Calculated properties

Compound & Space group & Method & Remark & Result & expt. \\
\hline
LiBO2 & I-42d & diffusion Monte Carlo on cohesion (with LDA's fixed nodes) & - & cohesive energy by diffusion Monte Carlo 5.92 eV per atom & - \\
Ba$_4$OCl$_6$ & P6$_3$mc & r2SCAN & - & electronic permittivity by r2SCAN 3.00 & - \\
Cu$_4$NaSe$_4$ & P6$_3$/mmc & r2SCAN & - & net moment 0.00 μB per atom & - \\
Pd$_2$BiO$_4$ & I4$_1$/a & a learned potential, quasi-harmonic to first order, on a structure that the potential relaxed and DFT didn't & - & mean linear thermal expansion at 300 K by a learned potential 8.4 10⁻⁶/K; mean linear thermal expansion from 300 to 1000 K by a learned potential 9.4 10⁻⁶/K; mean Grüneisen parameter at 300 K by a learned potential 1.45; thermal pressure coefficient at 300 K by a learned potential 3.93 MPa/K; thermal expansion along a at 300 K by a learned potential 8.2 10⁻⁶/K; thermal expansion along b at 300 K by a learned potential 8.2 10⁻⁶/K & - \\
PtKAs & P2$_1$/c & HSE06 & - & calculated band gap 0.00 eV & - \\
HfGeO4 & I41/a & PBE & - & net moment 0.00 μB per atom & - \\
TlPtO3 & C2/m & HSE06 & - & calculated least direct gap 2.79 eV & - \\
Hg$_2$ZrGeTe & P4/nmm & r2SCAN & - & net moment 0.00 μB per atom & - \\
ordered Sr$_{0.5}$Ca$_{0.5}$AuGe & P-6m2 & r2SCAN & - & bulk modulus 64 GPa & - \\
PbMgC$_2$O$_6$ & R-3 & r2SCAN & - & net moment 0.00 μB per atom & - \\
LaCoO3 & C2/c & r²SCAN+U & - & density 7.31 g/cm³; energy above competing phases -29 meV/atom & LaCoO3 (R-3c): density = 7280 kg/m³ (298 K, from lattice constants) \\
CdCaLi$_4$O$_4$ & P-3m1 & r²SCAN+rVV10 & - & density 3.99 g/cm³; energy above competing phases 23 meV/atom; cohesive energy 4.25 eV/atom & - \\
CsMoF6 & P-1 & r²SCAN+U & the magnetic order is undecided & largest atomic moment 0.53 μB; magnetisation 0.08 T; lead of parallel spins over the best other order 0.0 meV per magnetic atom & - \\
CrCuLaSrO$_5$ & C2/m & r2SCAN & - & density 6.13 g/cm³; energy above competing phases 46 meV/atom; cohesive energy 5.63 eV/atom & - \\
CoNiPt3Cu & P-6 & r2SCAN & - & energy of formation -0.05 eV per atom & - \\
VOBrF & P4mm & r²SCAN+U & - & volume 19.3 Å³ per atom & - \\
ScF$_3$ & Fd-3m & PET-OMAD & - & rise of pressure for each kelvin at fixed volume and 300 K by a learned potential -0.48 MPa/K & - \\
Li2MnTeSe & P42mc & HSE06 & - & calculated least direct gap 2.64 eV & - \\
IrNi$_2$Si & Imma & r2SCAN & - & volume 11.7 Å³ per atom & - \\
NiNaO$_2$ & Pmmn & r2SCAN & - & calculated band gap 0.89 eV & - \\
AlAsO4 & I-4 & r2SCAN & - & volume 16.3 Å³ per atom & AlAsO4 (P3121): volume = 13.66 Å³/atom (diffraction) \\
YbAuGe & P63/mmc & PBE & - & net moment 0.00 μB per atom & - \\
SbPO$_4$ & P2$_1$/m & HSE06 & - & calculated band gap 5.47 eV & - \\
BeMnSc & Imma & r2SCAN & - & density 4.03 g/cm³; cohesive energy 3.82 eV/atom; states at Fermi level 0.442 per eV per atom & - \\